Simulation summary

TiNbN2 (space group No. 123) was studied in PET-OMAD-S (machine-learned potential), where its energy of formation equals -1.6 eV per atom. Within DFT (LDA), CuIn5Se8 (space group F-43m) is found to have an energy of formation of -0.5 eV per atom. Within WC, Sb4P3I3 (space group No. 6) (pressure: 1 GPa) is found to have a volume of 28 Å³ per atom. Within MACE-MPA-0 (machine-learned potential), open-framework silicon (Si24) is found to have a volume of 22 Å³ per atom. When Si (Fd-3m) is measured, the volume is 20.02 Å³/atom (diffraction). TaW3S8 (space group No. 25) was studied in DFT (LDA), where its density of states within about 0.4 eV of the Fermi level equals 0.247 states/eV per atom. anti-CdCl2-type Cs2O (space group R-3m) (+2.4% biaxial strain in the (0001) plane, other dimensions held) was studied in HSE06@PBE, where its calculated smallest direct gap equals 2.769 eV. As measured, unstrained Cs2O (R-3m) has a smallest direct gap of 2.2 eV (powder, 4.2 K, optical absorption). Within DFT (PBEsol), gamma-triphosphorus pentanitride (space group No. 44) (+2.4% biaxial strain parallel to (001)) is found to have a lattice constant a of 2.681 Å, a lattice constant b of 13.22 Å, a lattice constant c of 4.376 Å, a density of 3.488 g/cm³, a mean distance to the nearest neighbour of 1.671 Å and a shortest distance from N to its first shell of neighbours of 1.591 Å. Measurements on P3N5 (Imm2) find a = 2.613, b = 12.872, c = 4.4 Å (diffraction, on the paper's own axes). Measurements on unstrained P3N5 (γ, Imm2) find a density of 3.65 g/cm³. PbSrSn2O6 (space group No. 123) was studied in SevenNet-0 (machine-learned potential), where its volume equals 14 Å³ per atom. WMoGeSi3 (space group No. 8) was studied in DFT (r2SCAN), where its density of states within about 0.2 eV of the Fermi level equals 0.076 states/eV per atom. Within DFT (PBE), Tl3SbTe3 (space group R3m) is found to have an energy of formation of -0.2 eV per atom. Zr3TiO8 (space group No. 123) was studied in DFT (r2SCAN) (remark: doubtful), where its mean electron mass equals 1.96 electron masses. Within DFT (PBEsol), Ge2Si5 (space group No. 8) is found to have a shortest distance from Si to its first shell of neighbours of 2.347 Å and a longest distance from Si to its first shell of neighbours of 2.412 Å. HfCo2PdSi4 (space group No. 6) (-2.25% biaxial strain parallel to (010)) was studied in DFT (r2SCAN), where its density of states within about 0.2 eV of the Fermi level equals 0.426 states/eV per atom, its energy relative to the unstrained cell equals 10.25 meV/atom and its mean in-plane stress, positive in tension equals -4.774 GPa. LiBaGaF6 (space group No. 149) was studied in PET-MAD-S 1.6 (machine-learned potential), where its elastic constant C44 equals 32.78 GPa. EuTa2O6 (space group P4/mmm) (-0.8% biaxial strain in the (001) plane) was studied in PET-OMat-S (machine-learned potential), where its energy relative to the unstrained cell equals 2.374 meV/atom and its mean in-plane stress, positive in tension equals -3.423 GPa. TiMoCoAl (space group No. 47) (+1.5% biaxial strain parallel to (010)) was studied in PET-OMat-S (machine-learned potential), where its energy relative to the unstrained cell equals 4.907 meV/atom and its mean in-plane stress, positive in tension equals 3.720 GPa. Within AM05, NbAs (niobium arsenide) (space group No. 109) (in the unit cell of NbP) is found to have a shear modulus (Hill average) of 113.6 GPa, a Young's modulus (Hill average) of 299.6 GPa, an elastic constant C11 of 420.5 GPa, an elastic constant C12 of 255.2 GPa, an elastic constant C13 of 211.4 GPa and an elastic constant C33 of 322.8 GPa. GaAlNAs (space group No. 156) (+1.5% [0001] uniaxial strain) was studied in DFT (PBE), where its volume equals 17 Å³ per atom. PtCoNiSi6 (space group No. 44) was studied in DFT (LDA), where its density of states within about 0.2 eV of the Fermi level equals 0.172 states/eV per atom. Within MEAM (force field), Fe2Ni5 (space group No. 12) (+1.5% biaxial strain parallel to (001)) is found to have an energy relative to the unstrained cell of 4.178 meV/atom and a mean in-plane stress, positive in tension of 3.867 GPa. Within mBJ, Al2AsBi (space group No. 160) is found to have a calculated band gap of 0.2 eV. Within revPBE, Pt3PdGe2Si2 (space group No. 6) (-0.75% biaxial strain parallel to (010)) is found to have a density of states within about 0.2 eV of the Fermi level of 0.259 states/eV per atom. Sn4GeSi7 (space group No. 8) (+1% [010] uniaxial strain) was studied in DFT (r2SCAN), where its volume equals 25 Å³ per atom. Ti3Pd4NiSi8 (space group No. 6) (-1% [100] uniaxial strain) was studied in PET-OMat-S (machine-learned potential), where its volume equals 15 Å³ per atom. Within DFT (PBEsol), Ba2ZrSnO6 (space group P4/mmm) is found to have a bulk modulus of 159 GPa. Within DFT (r2SCAN), In2Si2O7 (indium disilicate) (space group No. 12) (remark: without LO-TO splitting) is found to have a top optical phonon of 1154 cm⁻¹. In the lab, it shows a highest zone-centre phonon of 1175 cm⁻¹ (infrared spectroscopy). Within HSE06@PBE, GeSi2N4 (space group No. 6) (+2.4% biaxial strain parallel to (001)) is found to have a calculated band gap of 4.8 eV. Within DFT (r2SCAN), Mo2SbS2 (space group No. 11) (-1% biaxial strain parallel to (001)) is found to have a density of states within about 0.2 eV of the Fermi level of 0.307 states/eV per atom. Within DFT (PBE), ZrTi9Ge6 (space group Amm2) (at 6 GPa) is found to have a density of states within about 0.4 eV of the Fermi level of 0.721 states/eV per atom. Within DFT (r2SCAN), ScGa2N3 (space group Imm2) is found to have a shear modulus (Hill average) of 68.72 GPa, a Young's modulus (Hill average) of 182.3 GPa, a Poisson's ratio (Hill average) of 0.326, a longitudinal speed of sound in a polycrystal of 7.249 km/s and a transverse speed of sound in a polycrystal of 3.681 km/s. NbMo3Se8 (space group No. 25) (-1.5% biaxial strain parallel to (001)) was studied in r2SCAN+D3(BJ), where its lattice constant a equals 3.294 Å, its lattice constant b equals 12.67 Å, its lattice constant c equals 5.824 Å, its density equals 6.919 g/cm³, its mean distance to the nearest neighbour equals 2.529 Å and its shortest distance from Mo to its first shell of neighbours equals 2.524 Å. HfZr2SnO8 (space group P-4m2) was studied in DFT (PBE), where its calculated smallest direct gap equals 2.404 eV.